Calculated properties

HISS+SOC predicts that the (0 1 0) surface plane of SrMg2O3 (Immm, #71) (6.2 Å slab) has a VBM depth below vacuum of 5.4 eV.
DFT (r2SCAN) predicts that Ru4Bi7Pb (Cm, #8) has a Debye temperature ΘD from the average sound velocity of 237.6 K.
HSE12 predicts that the (0 1 0) surface plane of Sr2UCu2S5 (C2/m, #12) (3.9 Å slab) has an electron affinity of 2.1 eV.
hybrid DFT (HSE06) gives a S-for-Sb substitution in Ba2HgSbBi (Cmc21, #36) (substituted fraction x = 1/6) (remark: doubtful) a ΔE_sub of -1.4 eV.
DFT (r2SCAN) gives an Ag-for-Si substitution in full-Heusler MnCo2Si (substituted fraction x = 1/8) a DOS within ~0.4 eV of EF of 0.429 states/eV per atom, a near-EF spin polarization of 41.44 %, a total spin moment per cell of 37.7 μB and a highest spin magnetic moment among all atomic sites of 3.230 μB.
hybrid DFT (HSE06) gives the (11-20) surface plane of cadmium sulphide (R3m, #160) (4.1 Å slab) a VBM depth below vacuum of 6.7 eV. In experiments on CdS (P63mc), the ionisation energy is 7.26 eV (photoemission).
DFT (r2SCAN) predicts that the neutral Sc vacancy in Sc2IrAl (Fm-3m, #225) (32-atom simulation cell) has a mean radial shift ⟨Δr⟩ of the defect's first neighbours (negative if inward) of -0.573 Å and a maximum change in position of a host atom of 1.051 Å.
PET-MAD-S 1.6 (machine-learned potential) gives La2SbO2 (I4/mmm) a cell volume per atom of 23 Å3/atom.
hybrid DFT (HSE06) predicts that the neutral Te vacancy (site 2 of 3) in Cd5HgSe3Te3 (P3m1, #156) (vs. pure elements, 36 atoms/cell) (remark: doubtful: two programs disagree under PBEsol) has an E_form of 2.2 eV.
BEEF-vdW gives the (1 0 0) surface plane of CaAg2GeS4 (I222, #23) (16.9 Å slab) an electron affinity of 4.8 eV.
hybrid DFT (HSE06) predicts that the (1 1 0) surface plane of Mg2NiAg (P4/mmm, #123) (10.8 Å slab) has a WF of 3.9 eV.
r2SCAN+rVV10 predicts that Ca3RhGa3Ge2 (P-62m, #189) has a formation enthalpy of -0.7 eV/atom.